DFT (PBEsol) run on Li2SnBr4Cl2 (space group I4/mmm) finished: atomic volume = 28.2 Å^3/atom
DFT (PBEsol) run on orthorhombic SnMoO5 (space group Pmn2_1) finished: effective mass of electrons = 1.15 mₑ
DFT (r2SCAN) run on orthorhombic ordered W0.75Mo0.25Se2 (space group Imm2) (remark: doubtful) finished: effective mass of electrons = 0.59 mₑ
DFT (r2SCAN) run on rock-salt indium(III) nitride, +0.75% uniaxial strain along [001] finished: wavenumber of the lowest-lying optical phonon at the Brillouin zone centre (negative if imaginary) = 254.9 cm^-1
PBE+D3(BJ) run on ScB3N4 (space group P-6m2), on the lattice of AlB3N4 (remark: doubtful) finished: D(E) averaged from about 0.2 eV below to about 0.2 eV above EF = 0.202 states/eV per atom
DFT (PBEsol) run on Al2AsSb (space group P3m1), -2% biaxial strain in the (0001) plane finished: lattice parameter a = 4.093 Å, c-axis length = 6.959 Å, ρ_calc = 4.123 g/cm³, average nearest-neighbor distance ⟨dNN⟩ = 2.502 Å, shortest Sb–X distance (X in the first shell) = 2.588 Å, distance from Sb to its farthest first-shell neighbor = 2.661 Å
DFT (PBE) run on tetragonal niobium phosphide (space group I4_1md), +1.5% biaxial strain in the (001) plane finished: atomic volume = 16.3 Å^3/atom
hybrid DFT (HSE06) run on trigonal In5GaN6 (space group P3m1), -3% uniaxial strain along [11-20], other dimensions held finished: calculated bandgap = 0.86 eV
WC run on tetragonal RbGaCuAs2 (space group P-4m2), at 4 GPa finished: calculated bandgap = 0.00 eV
SevenNet-0 (machine-learned potential) run on hexagonal manganese mononitride (space group P6_3/mmc) (remark: not the ground state) finished: atomic volume = 8.7 Å^3/atom
DFT (PBEsol) run on monoclinic Rb2Cu2Cl3Br3 (space group Cm), -1% uniaxial strain along [100] finished: lattice parameter a = 12.02 Å, lattice parameter b = 6.909 Å, c-axis length = 6.157 Å, ρ_calc = 4.182 g/cm³, average nearest-neighbor distance ⟨dNN⟩ = 2.567 Å, shortest Cl–X distance (X in the first shell) = 2.297 Å
PBEsol0 run on thortveitite (scandium disilicate) (space group C2/m) finished: calculated minimum direct band gap = 7.233 eV
DFT (PBEsol) run on hcp elemental silver (space group P6_3/mmc), +3% biaxial strain in the (0001) plane finished: D(E) averaged from about 0.2 eV below to about 0.2 eV above EF = 0.285 states/eV per atom, ⟨vF⟩ = 13.00 10⁵ m/s, average in-plane stress (tensile positive) = 5.169 GPa
DFT (LDA) run on monoclinic LN (space group C2/m) finished: calculated bandgap = 3.46 eV [lab value: LiNbO3 (trigonal, R3c): band gap 4.2 eV (single crystal)]
HSE06+D3(BJ)-ATM run on hexagonal In2GaAlO6 (space group P-6m2), +1.5% uniaxial strain along [11-20] finished: calculated bandgap = 3.72 eV
DFT (LDA) run on tetragonal HfNbSe4 (space group P-4m2) finished: calculated bandgap = 0.00 eV
DFT (r2SCAN) run on AuIn4 (space group Ccce) finished: D(E) averaged from about 0.2 eV below to about 0.2 eV above EF = 0.375 states/eV per atom
PBE+D3(BJ) run on monoclinic ZrMo3Se3Te5 (space group Pm) finished: shortest Mo–X distance (X in the first shell) = 2.511 Å, distance from Mo to its farthest first-shell neighbor = 2.975 Å
DFT (PBEsol) run on ScGa2Al2N5 (space group R3m), at 2.5 GPa finished: atomic volume = 11.4 Å^3/atom
MACE-MPA-0 (machine-learned potential) run on rhombohedral ordered AlP0.25As0.75 (space group R3m) finished: bulk modulus K = 87 GPa
SevenNet-0 (machine-learned potential) run on orthorhombic HfTaSiO6 (space group Imm2) (remark: without LO-TO splitting) finished: highest Γ-point phonon frequency = 712 cm^-1
DFT (PBEsol) run on bismuth-I, +0.75% biaxial strain in the (0001) plane finished: elastic strain energy = 0.793 meV atom⁻¹, average in-plane stress (tensile positive) = 0.557 GPa
DFT (PBEsol) run on trigonal Cd5SnS2Se4 (space group P3m1) finished: calculated minimum direct band gap = 0.659 eV
DFT (LDA) run on tetragonal Sr2TaSnO6 (space group P4/mmm) finished: lattice parameter a = 5.736 Å, c-axis length = 4.024 Å, ρ_calc = 7.159 g/cm³, average nearest-neighbor distance ⟨dNN⟩ = 2.169 Å
PET-OMat-S (machine-learned potential) run on CdZnS2 (space group R3m), -0.8% uniaxial strain along [0001] finished: elastic strain energy = 0.441 meV atom⁻¹, σ (uniaxial, tension positive) = -0.745 GPa
DFT (r2SCAN) run on rhombohedral NiPt (space group R-3m) finished: D(E) averaged from about 0.2 eV below to about 0.2 eV above EF = 0.943 states/eV per atom, ⟨vF⟩ = 4.320 10⁵ m/s, spin polarization ratio near the Fermi energy = -63.89 %, largest local spin magnetic moment μ_spin = 0.894 Bohr magnetons [lab value: Ni0.5Pt0.5 (alloy, Fm-3m): ordered moment 0.28 μB (for Ni, magnetic diffuse neutron scattering)]
PET-OMat-S (machine-learned potential) run on Al3As2Sb (space group P3m1) (remark: without LO-TO splitting) finished: highest Γ-point phonon frequency = 366 cm^-1
PBE+U run on LaLuAl2O6 (space group I-42m), at 1.5 GPa finished: atomic volume = 10.6 Å^3/atom
MACE-MPA-0 (machine-learned potential) run on orthorhombic RuCuAl2 (space group Cmme), -1.2% uniaxial strain along [100] finished: atomic volume = 13.4 Å^3/atom
hybrid DFT (HSE06) run on cubic zinc(II) oxide (space group F-43m) finished: calculated minimum direct band gap = 2.227 eV [lab value: band gap 3.27 eV (zinc blende)]
DFT (PBEsol) run on orthorhombic In3SbBi2 (space group Pmm2), +1% biaxial strain in the (001) plane finished: atomic volume = 28.9 Å^3/atom
DFT (PBEsol) run on Ca2GeO4 (space group P-3m1) finished: ρ_calc = 3.745 g/cm³, average nearest-neighbor distance ⟨dNN⟩ = 1.881 Å, lattice parameter a = 5.713 Å, c-axis length = 6.801 Å, minimum Ca–neighbor distance d_min = 2.059 Å [lab value: Ca2GeO4 (γ, olivine type, Pnma): density 3.53 g/cm³]